DFT results

When trigonal Sn2SSeTe2 (P3m1) (-1% (0001) biaxial strain) is calculated with optB86b-vdW, the volume is 27.4 Å3/atom.
We ran r2SCAN meta-GGA on triclinic In4S2Te3Se (P1) (-1% (010) biaxial strain) and found that its total energy per atom referenced to zero strain is 0.763 meV per atom and its ⟨σ_∥⟩ (tension positive) is -0.379 GPa.
We ran r2SCAN meta-GGA on tetragonal Y2AsN (P4/mmm) (at 2.5 GPa) and found that its volume is 19.6 Å3/atom.
When monoclinic MoZnO4 (-4.5% (100) biaxial strain, out-of-plane dimension fixed) is calculated with vdW-DF-cx, the calculated lowest direct band-gap energy E_dir is 2.368 eV. When unstrained MoZnO4 (wolframite, P2/c) is measured, the band gap is 3.22 eV.
We ran HSE06 hybrid DFT on orthorhombic ZnAgCd2Ba (Fmm2) and found that its calculated band gap is 0.00 eV.
When Bi2RuAlO6 (R-3) is calculated with DFT (PBEsol), the density of states within about 0.4 eV of the Fermi energy is 0.398 states/eV per atom, the spin polarisation near the Fermi level is -56.21 %, the polycrystalline shear modulus in the Voigt-Reuss-Hill approximation is 59.22 GPa, the Young's modulus (Voigt–Reuss–Hill average) is 158.1 GPa, the c11 is 274.4 GPa and the c12 is 192.5 GPa.
We ran mBEEF on rhombohedral CuLaO3 (ε_[0001] = +1.2%, uniaxial) and found that its volume is 11.7 Å3/atom. Measurements on unstrained CuLaO3 (R-3c) find a volume of 11.54 Å³/atom (diffraction).
When cubic CaGeO3 (Pm-3m) (in the CaSiO3 lattice) is calculated with OFR2, the calculated band gap is 2.86 eV.
We ran HSE06 hybrid DFT on Hf2CN4 (P-3m1) (-2% uniaxial strain along [0001]) and found that its cell parameter a is 3.525 Å, its lattice parameter c is 7.838 Å, its crystal density is 8.369 g cm⁻³, its mean nearest-neighbour distance is 1.713 Å, its distance from carbon to the closest atom in its first coordination shell is 1.220 Å and its maximum distance from C to its first-shell neighbors is 1.220 Å.
When BaMgAg (P-6m2) is calculated with PET-OMAD-S (machine-learned potential), the formation energy per atom is -0.13 eV/atom.
When hexagonal Zr4C2SbTe (P-6m2) is calculated with HSE06 hybrid DFT, the calculated band gap is 0.00 eV.
We ran ωB97X on rhombohedral Sc2S2Se (R-3m) and found that its calculated lowest direct band-gap energy E_dir is 8.348 eV.
When orthorhombic Sn2PbBaF8 (Imm2) is calculated with SevenNet-0 (machine-learned potential), the polycrystalline shear modulus in the Voigt-Reuss-Hill approximation is 15.36 GPa, the Young's modulus (Voigt–Reuss–Hill average) is 40.47 GPa, the highest phonon frequency at q = 0 for the cell used in the calculation is 347.4 cm^-1, the mixing enthalpy with respect to Amm2 BaSnF4 and Amm2 PbSnF4 is 3.526 meV per atom, the Poisson's ratio ν_H in the Hill approximation is 0.317 and the longitudinal sound velocity v_l (polycrystalline) is 3.284 km/s.
When monoclinic In2CdSe2Te2 (C2) is calculated with r2SCAN meta-GGA (remark: doubtful), the mean electronic dielectric constant ε_∞ is 7.453 and the static refractive index n(0) averaged over directions is 2.730.
We ran PET-OMat-S (machine-learned potential) on tetragonal Pt4ScY3 (P4/mmm) and found that its volume is 20.6 Å3/atom.
We ran DFT-LDA on Zn5SSe4 (I-4m2) and found that its hole effective mass (harmonic mean over directions) is 0.251 mₑ.
We ran WC on rhombohedral RhNaCl6 (R-3) and found that its density of states within about 0.2 eV of the Fermi energy is 0.876 states/eV per atom, its polycrystalline shear modulus in the Voigt-Reuss-Hill approximation is 7.84 GPa, its Young's modulus (Voigt–Reuss–Hill average) is 21.23 GPa, its c11 is 37.62 GPa, its c12 is 17.49 GPa and its c13 is 15.76 GPa.
When tetragonal Cd5S3Se2 (I-4m2) (ε_[001] = -1%, uniaxial) is calculated with SevenNet-l3i5 (machine-learned potential) (remark: without LO-TO splitting), the highest phonon wavenumber at q = 0 (without LO–TO splitting) is 257 cm^-1.
We ran DFT (PBEsol) on rhombohedral Hf2MgC (R-3m) and found that its density of states within about 0.2 eV of the Fermi energy is 0.440 states/eV per atom, its average Fermi velocity is 3.700 10⁵ m/s, its polycrystalline shear modulus in the Voigt-Reuss-Hill approximation is 41.79 GPa, its Young's modulus (Voigt–Reuss–Hill average) is 110.1 GPa, its ħω_p (directional average) is 3.424 eV and its basal-plane Drude plasma energy ħω_p is 3.802 eV.
When trigonal Hg3S2Te (P3m1) is calculated with PET-OMat-S+D3(BJ) (machine-learned potential), the formation energy per atom is -0.13 eV/atom.
When tetragonal PbCs2Cl2At2 (I4/mmm) (ε_[110] = -2%, uniaxial) is calculated with r2SCAN meta-GGA, the static ε_r is 10.5.
When cubic ZnCo4Sc (F-43m) (ε_[111] = +4.5%, uniaxial) is calculated with DFT (PBEsol), the magnetic moment per atom is 0.75 μ_B/atom.
We ran HSE06 hybrid DFT on rhombohedral Cu4SrP2 (R-3m) and found that its formation energy per atom is -0.49 eV/atom.
When tetragonal AlTi2ZrB (P4/mmm) is calculated with HSEsol, the volume is 16.4 Å3/atom.
When monoclinic ZrHfS2Se2 (Cm) (+3% strain along [010], no Poisson relaxation) is calculated with MN12-SX, the calculated band gap is 1.62 eV.
When LiIn2AlCl6 (Fm-3m) is calculated with HSE06 hybrid DFT, the formation energy per atom is -1.36 eV/atom.
When orthorhombic GaAl2Mo3Sb3 (Fmm2) is calculated with DFT-LDA (remark: doubtful: it includes the strain energy of another functional's geometry), the formation energy per atom is -0.15 eV/atom.
We ran PBEsol on HSE06 bands+SOC on LiScIrSb (F-43m) and found that its direction-averaged μ_e at 300 K is 25.43 cm²/Vs and its hole mobility at 300 K averaged over x, y and z is 116.5 cm²/Vs.
We ran BLYP on tetragonal HgMgTe2 (P-4m2) (-0.5% (001) biaxial strain) (remark: without LO-TO splitting) and found that its highest phonon wavenumber at q = 0 (without LO–TO splitting) is 242 cm^-1.
We ran r2SCAN meta-GGA on hexagonal Mg2Ba2Sb2O (P63/mmc) and found that its cell parameter a is 4.790 Å, its lattice parameter c is 20.21 Å, its crystal density is 4.820 g cm⁻³ and its mean nearest-neighbour distance is 2.571 Å.
When cubic V4SiSe8 (F-43m) is calculated with r2SCAN meta-GGA, the magnetic moment per atom is 0.31 μ_B/atom.
When hexagonal Zr2As (P-62m) is calculated with HSE06 hybrid DFT (remark: without LO-TO splitting), the highest phonon wavenumber at q = 0 (without LO–TO splitting) is 301 cm^-1.